At the GLLB-SC level, MgZnO2 in P3m1 shows a calculated E_g of 3.87 eV. In experiments on MgZnO2 (alloy, P63mc), the band gap is 4.5 eV (film).
According to PBE0@PBE, Al4 S3 Se1 in P3m1 has a calculated E_g of 2.71 eV.
At the HSE06 level, Mo3 Te8 W1 in Imm2 (+1.5% uniaxial deformation along [001]) shows a calculated E_g of 1.12 eV.
According to LDA, 4H-silicon carbide has a calculated E_g of 2.17 eV. Measurements on it find a band gap of 3.28 eV (4H, 300 K).